Simulation summary

| Crystal | Symmetry | System | Theory | Result | observed |
|---|---|---|---|---|---|
| FeMnO<sub>6</sub>Ti<sub>2</sub> | R3, rhombohedral | wavelength: 193 | HSE06 with independent particles | HSE06 absorption coefficient at 193 nm 63.46 per μm; electronic dielectric constant ε<sub>∞</sub> (HSE06, IPA) 4.98 | - |
| Ca<sub>4</sub>H<sub>12</sub>MgNi<sub>3</sub> | Im-3m, cubic | - | DFT-r2SCAN | shear modulus 50 GPa; Young's modulus 125 GPa | - |
| Cs2LaGaTe4 | C2/m | - | DFT-HSE06 | calculated electronic band gap 1.8 eV | - |
| Ca2BiScGe2O9 | P21/c | temperature: 300 | Boltzmann equation in PET-MAD, on a structure that the potential relaxed and DFT didn't | relative coherence contribution to the lattice thermal conductivity at 300 K (BTE, machine-learned potential) 54.34 %; four-phonon scattering fraction for heat-carrying phonons at 300 K (BTE, MLIP) 11.9 %; thermal-conductivity-weighted median phonon mean free path at 300 K from the BTE with a machine-learning interatomic potential 5.6 nm; κ<sub>L</sub> along a at 300 K (MLIP, BTE) 1.21 W/m·K; κ<sub>L</sub> along b at 300 K (BTE, MLIP) 1.22 W/m·K; κ<sub>ph</sub> ∥ c (300 K, BTE, ML potential) 1.22 W/m·K | - |
| AgCu2AsS4 | I-42m | - | DFT-HSE06 | calculated electronic band gap 1.5 eV | - |
| Sr6CoAl2Ta3O18 | Immm | (100) surface, no spin | r2SCAN+rVV10 | surface energy per unit area 1.9 J/m2 | - |
| V2BeB5 | Cm | - | DFT-r2SCAN | shear modulus 223 GPa; Young's modulus 511 GPa | - |
| LaRhPdSn2 | P21/m | - | DFT-r2SCAN | ω<sub>max</sub>(Γ) without LO-TO splitting 218 cm-1; lowest optical phonon frequency 43 cm-1; in-phase vibration frequency of La and its periodic replicas 85 cm-1 | - |
| titanium dioxide | P-31m, trigonal | - | DFT-HSE06 | calculated minimum direct band gap 3.50 eV; crystallographic density D<sub>x</sub> 4.34 g cm⁻³; energy relative to competing phases 88 meV per atom | TiO2 (anatase, I41/amd): smallest direct gap 3.5 eV; TiO2 (phase not stated): density 4.25 g/cm³ (theoretical density) |
| magnesium metaborate | I4<sub>1</sub>/acd, tetragonal | - | DFT-r2SCAN | formation energy -2.6 eV atom⁻¹ | - |
| PdS<sub>2</sub>Zr | P3m1, trigonal | - | r2SCAN+rVV10 | average volume per atom 19 Å³/atom | - |
| AgAlHg<sub>2</sub>Se<sub>4</sub> | I-42m, tetragonal | - | r2SCAN with the gap of HSE06, with independent particles | highest principal refractive index n<sub>max</sub> (1550 nm) 2.88 | - |
| ordered Mg<sub>0.5</sub>Cd<sub>2.5</sub>As<sub>2</sub> | Pbca, orthorhombic | - | r2SCAN+rVV10 | crystallographic density D<sub>x</sub> 5.87 g cm⁻³; energy relative to competing phases 14 meV per atom; E<sub>coh</sub> per atom 2.31 eV atom⁻¹ | - |
| LaO<sub>6</sub>SbSi | P6<sub>3</sub>22, hexagonal | - | DFT-r2SCAN | formation energy -2.7 eV atom⁻¹ | - |
| BaGeN2 | Cmce | (010) surface | DFT-r2SCAN | E<sub>vac</sub> − E<sub>VBM</sub> 2.0 eV | - |
| AgInMg<sub>2</sub> | P4/mmm, tetragonal | - | DFT-r2SCAN | formation energy -0.2 eV atom⁻¹ | - |
| Ir<sub>2</sub>Sb<sub>2</sub>TaY | I-42d, tetragonal | - | DFT-r2SCAN | formation energy -0.9 eV atom⁻¹ | - |
| Ag<sub>2</sub>AuGe<sub>2</sub>P<sub>6</sub>Si<sub>3</sub> | Cm, monoclinic | - | DFT-r2SCAN | magnetization M 0.0 Bohr magnetons per atom | - |
| Co<sub>3</sub>Ga<sub>3</sub>O<sub>8</sub>(01-12) | R-3m, rhombohedral | - | DFT-r2SCAN | surface energy per unit area 1.4 J/m2 | - |
| HfS3 | P21/m | - | DFT-HSE06 | calculated minimum direct band gap 2.03 eV | HfS3 (monoclinic ZrSe3-type, P21/m): smallest direct gap 2.3 eV (nanostructure, UV-vis-NIR absorption) |
| Al<sub>2</sub>CaLa<sub>2</sub>O<sub>7</sub> | I4/mmm, tetragonal | temperature: 300 | DFT-r2SCAN | lattice thermal conductivity κ<sub>L</sub> in the c direction at 300 K from the phonon BTE with the r2SCAN functional 3.94 W/m·K | - |
| N<sub>3</sub>WY | C2/c, monoclinic | - | a learned potential, Reuss's bound at 300 K, on a structure that the potential relaxed and DFT didn't | K<sub>R</sub> (300 K, MLIP) 41.3 GPa | - |
| Cs<sub>2</sub>GaLuO<sub>4</sub> | I-4, tetragonal | - | r2SCANh | calculated minimum direct band gap 4.81 eV; crystallographic density D<sub>x</sub> 5.90 g cm⁻³; energy relative to competing phases 27 meV per atom | - |
| GaGe<sub>3</sub>O<sub>4</sub>Sc<sub>4</sub> | P-42m, tetragonal | - | DFT-r2SCAN | phonon-limited electrical resistivity at 300 K in the lowest-resistivity direction 13.07 micro-ohm cm | - |
| ordered Sr<sub>0.25</sub>Ca<sub>0.75</sub>Si | Pmm2, orthorhombic | - | DFT-r2SCAN | formation energy -0.6 eV atom⁻¹ | - |
| CuAu3Ga3AlTe8 | P2 | - | r2SCAN+rVV10 | magnetization M 0.0 Bohr magnetons per atom | - |
| lenaite (silver iron sulfide) | - | - | DFT-r2SCAN | average volume per atom 21 Å³/atom | volume 20.04 Å³/atom (diffraction) |
| stannite copper cadmium tin sulfide | I-42m, tetragonal | - | DFT-HSE06 | calculated electronic band gap 1.1 eV | band gap 1.4 eV (tetragonal) |
| BiPo<sub>3</sub>Te<sub>2</sub> | P-3m1, trigonal | - | r2SCAN+D4 | magnetization M 0.0 Bohr magnetons per atom | - |
| Lu2CrTaO7 | P4122 | - | r2SCAN+U | formation energy -3.4 eV atom⁻¹ | - |
| NaCuCo2O4 | P-3m1 | temperature: 300, mass of: Na, mass: 63.5 | Boltzmann equation in PET-MAD, on a structure that the potential relaxed and DFT didn't, with Na's mass set to 63.5 | κ<sub>C</sub>/(κ<sub>P</sub> + κ<sub>C</sub>) at T = 300 K (MLIP-based phonon BTE, mass substitution on one element) 0.30 %; proportion of heat-carrying phonon scattering due to 4-phonon interactions at 300 K (Peierls-Boltzmann equation, machine-learning force field, one element assigned a different mass) 6.9 %; phonon mean free path at 50% cumulative lattice thermal conductivity at 300 K (BTE, machine-learning potential, one element's mass changed) 41.4 nm; a-axis lattice thermal conductivity at 300 K (BTE, machine-learned potential, atomic mass of one element modified) 55.18 W/m·K; κ<sub>L</sub> along b at 300 K (BTE, MLIP, one element's mass modified) 55.18 W/m·K; κ<sub>lat</sub>,c (300 K, BTE, ML potential, mass substitution on one element) 15.19 W/m·K | - |
| Fe<sub>2</sub>SnTi | Fm-3m, cubic | temperature: 300 | Boltzmann equation in PET-MAD, on a structure that the potential relaxed and DFT didn't | relative coherence contribution to the lattice thermal conductivity at 300 K (BTE, machine-learned potential) 0.61 %; four-phonon scattering fraction for heat-carrying phonons at 300 K (BTE, MLIP) 5.0 %; thermal-conductivity-weighted median phonon mean free path at 300 K from the BTE with a machine-learning interatomic potential 47.5 nm; κ<sub>L</sub> along a at 300 K (MLIP, BTE) 25.01 W/m·K; κ<sub>L</sub> along b at 300 K (BTE, MLIP) 25.01 W/m·K; κ<sub>ph</sub> ∥ c (300 K, BTE, ML potential) 25.01 W/m·K | - |